At the LDA level, Al2W3HfC2 (space group P3m1) shows a lattice constant a of 3.040 Å and a length of lattice vector c of 13.52 Å.
At the r²SCAN level, O replacing N (next to 1 Hf, 1 Ti and 4 Zr) in Ti2Zr2HfN5 (space group Cm) (site fraction 1/15) shows a lattice constant a of 10.46 Å, a b-axis length of 3.152 Å, a length of lattice vector c of 7.719 Å, an average distance from the impurity site to the 6 nearest atoms of 2.326 Å and a ΔV_atom/V_atom of 0.090 %.
According to GGA-PBE, Cl replacing O in wurtzite zinc oxide (space group P6_3mc) (site fraction 1/18) has a lattice constant a of 3.315 Å, a length of lattice vector c of 5.377 Å, an average distance from the impurity site to the 4 nearest atoms of 2.428 Å and a ΔV_atom/V_atom of 3.790 %.
According to PBE+D3(BJ), Sn3TiS3Se5 (space group P3m1) has a lattice constant a of 3.705 Å and a length of lattice vector c of 23.59 Å.
According to GGA-PBEsol, Al2Ga2As3Sb (space group Pmm2) has a lattice constant a of 4.093 Å, a b-axis length of 8.197 Å, a length of lattice vector c of 5.781 Å, a crystallographic density Dx of 4.622 g/cm3, an average nearest-neighbour interatomic distance of 2.482 Å and an Al–neighbour distance averaged over the 4 closest atoms of 2.511 Å.
At the GGA-PBE level, dolomite-type BaB2TiO6 shows a lattice constant a of 5.072 Å, a length of lattice vector c of 16.83 Å, a crystallographic density Dx of 4.023 g/cm3, an average nearest-neighbour interatomic distance of 1.584 Å and a B–neighbour distance averaged over the 3 closest atoms of 1.382 Å. When it is measured, a = 5.026, c = 16.397 Å (single crystal, single-crystal X-ray diffraction).
According to GGA-PBE, rock-salt InP (space group Fm-3m) has a lattice constant a of 5.534 Å, a crystallographic density Dx of 5.715 g/cm3, an average nearest-neighbour interatomic distance of 2.767 Å and a shortest interatomic distance of 2.767 Å. When InP (zincblende, F-43m) is measured, the density is 4.78 g/cm³.
According to PBE+D3(BJ), Ga4Se3S (space group P3m1) has a lattice constant a of 3.728 Å and a length of lattice vector c of 15.79 Å.
According to r2SCAN+D3(BJ), Bi replacing Se in Mo3WS6Se2 (space group Pmm2) (site fraction 1/4) has a lattice constant a of 3.199 Å, a b-axis length of 12.88 Å, a length of lattice vector c of 5.548 Å, an average distance from the impurity site to the 3 nearest atoms of 2.861 Å and a ΔV_atom/V_atom of 2.700 %.
According to GGA-PBEsol, O replacing N (site 1 of 4) in Ge3N4 (germanium nitride) (space group P31c) (site fraction 1/16) has a lattice constant a of 8.282 Å, a length of lattice vector c of 5.996 Å, an average distance from the impurity site to the 3 nearest atoms of 1.930 Å and a ΔV_atom/V_atom of 1.898 %.
According to GGA-PBEsol, MoNbGe4 (space group Pmc2_1) has a lattice constant a of 3.437 Å, a b-axis length of 8.762 Å and a length of lattice vector c of 6.393 Å.
According to r²SCAN, Al substituting for Sn (next to 4 Sn) in Sn5Ge3Si2 (space group Cm) (1 in 15) has a lattice constant a of 7.370 Å, a b-axis length of 4.256 Å, a length of lattice vector c of 17.88 Å, an average distance from the impurity site to the 4 nearest atoms of 2.629 Å and a ΔV_atom/V_atom of -1.503 %.
According to GGA-PBEsol, Ge replacing In (site 2 of 2) in Al2GaIn2N5 (space group R3m) (site fraction 1/6) has a lattice constant a of 3.263 Å, a length of lattice vector c of 40.30 Å, an average distance from the impurity site to the 4 nearest atoms of 1.885 Å and a ΔV_atom/V_atom of -1.548 %.
At the r²SCAN level, TaNb2N3 (space group P-62m) shows a lattice constant a of 5.109 Å, a length of lattice vector c of 2.880 Å, a crystallographic density Dx of 10.43 g/cm3, an average nearest-neighbour interatomic distance of 2.221 Å and a Ta–neighbour distance averaged over the 6 closest atoms of 2.212 Å.
At the r2SCAN+D3(BJ) level, BiSb3S3Te3 (space group Cm) shows a lattice constant a of 20.05 Å, a b-axis length of 4.121 Å, a length of lattice vector c of 7.143 Å, a crystallographic density Dx of 5.982 g/cm3, an average nearest-neighbour interatomic distance of 2.808 Å and an angle between the a and c axes of the conventional cell of 97.77 degrees.
According to GGA-PBEsol, TiSiO4 (space group F-43m) has a lattice constant a of 7.908 Å.
According to GGA-PBEsol, Ga replacing Si in SnSi3C4 (space group P-43m) (site fraction 1/12) has a lattice constant a of 4.541 Å and a ΔV_atom/V_atom of 1.202 %.
At the r²SCAN level, Al2GaPAs2 (space group Cm) shows a lattice constant a of 13.14 Å, a b-axis length of 3.967 Å and a length of lattice vector c of 5.601 Å.
According to GGA-PBEsol, Rh2O3(II)-type indium oxide has a lattice constant a of 7.977 Å, a b-axis length of 5.528 Å, a length of lattice vector c of 5.615 Å, a crystallographic density Dx of 7.448 g/cm3, an average nearest-neighbour interatomic distance of 2.146 Å and a shortest interatomic distance of 2.140 Å. In the lab, In2O3 (Pbcn) shows a = 7.929, b = 5.482, c = 5.59 Å (powder, on the paper's own axes). In the lab, In2O3 (bcc, Ia-3) shows a density of 7.18 g/cm³.
According to r²SCAN, RbZn4As3 (space group P4/mmm) has a lattice constant a of 4.153 Å and a length of lattice vector c of 10.42 Å. In the lab, it shows a = 4.171, c = 10.355 Å (200 K, diffraction).
According to GGA-PBE, a sheet of WSSe has a lattice constant a of 3.251 Å and a thickness t measured between outermost atomic centres of 3.253 Å.
According to GGA-PBE, Ti replacing Ta (site 4 of 4) in Ta3S2 (space group Aem2) (site fraction 1/24) has a lattice constant a of 7.519 Å, a b-axis length of 17.39 Å, a length of lattice vector c of 5.644 Å, an average distance from the impurity site to the 3 nearest atoms of 2.430 Å and a ΔV_atom/V_atom of -0.134 %.
At the GGA-PBE level, Pb replacing Sc (site 1 of 2) in In2Sc3N5 (space group C2/m) (site fraction 1/9) shows a lattice constant a of 10.81 Å, a b-axis length of 3.291 Å, a length of lattice vector c of 8.048 Å, an average distance from the impurity site to the 6 nearest atoms of 2.421 Å and a ΔV_atom/V_atom of 2.843 %.
According to r²SCAN, Zn replacing Ga (site 3 of 3) in AlGa3N3P (space group Cm) (doped with 8.33% zinc) has a lattice constant a of 12.44 Å, a b-axis length of 3.250 Å, a length of lattice vector c of 5.819 Å, an average distance from the impurity site to the 4 nearest atoms of 2.114 Å and a ΔV_atom/V_atom of -0.811 %.
At the r²SCAN level, BaMo6S8 (space group R-3) shows a lattice constant a of 9.368 Å and a length of lattice vector c of 11.85 Å. As measured, it has a = 9.277, c = 11.793 Å (177 K, diffraction).
At the GGA-PBE level, vanadium replacing Cr in CrMo3N4 (space group P-3m1) (site fraction 1/4) shows a lattice constant a of 2.840 Å, a length of lattice vector c of 11.09 Å and an average distance from the impurity site to the 6 nearest atoms of 2.093 Å.
At the rVV10 level, P substituting for Te (site 2 of 4) in WMoTe4 (space group P-3m1) (12.5% P) shows a lattice constant a of 3.575 Å, a length of lattice vector c of 27.85 Å, an average distance from the impurity site to the 3 nearest atoms of 2.445 Å and a ΔV_atom/V_atom of -3.493 %.
At the GGA-PBE level, Ga substituting for Cd (next to 1 S and 3 Se) in CdZnSSe (space group P3m1) (1 in 8) shows a lattice constant a of 4.089 Å, a length of lattice vector c of 13.60 Å, an average distance from the impurity site to the 4 nearest atoms of 2.472 Å and a ΔV_atom/V_atom of -0.252 %.
At the PBE+D3(BJ) level, NbMoSe4 (space group Cm) shows a lattice constant a of 12.47 Å, a b-axis length of 3.356 Å, a length of lattice vector c of 5.816 Å, a crystallographic density Dx of 6.972 g/cm3, an average nearest-neighbour interatomic distance of 2.545 Å and an angle between the a and c axes of the conventional cell of 98.84 degrees.
At the r²SCAN level, As replacing C (site 2 of 2) in Si3CGe2 (space group Cm) (site fraction 1/6) shows a lattice constant a of 13.71 Å, a b-axis length of 3.708 Å, a length of lattice vector c of 8.660 Å, an average distance from the impurity site to the 4 nearest atoms of 2.411 Å and a ΔV_atom/V_atom of 4.047 %.
At the GGA-PBEsol level, TiSiC2 (space group P6_3mc) shows a lattice constant a of 3.169 Å and a length of lattice vector c of 10.64 Å.
According to GGA-PBE, Au replacing Pt in PtBaSi (space group P2_13) (site fraction 1/8) has a lattice constant a of 6.722 Å, an average distance from the impurity site to the 3 nearest atoms of 2.502 Å and a ΔV_atom/V_atom of 0.691 %.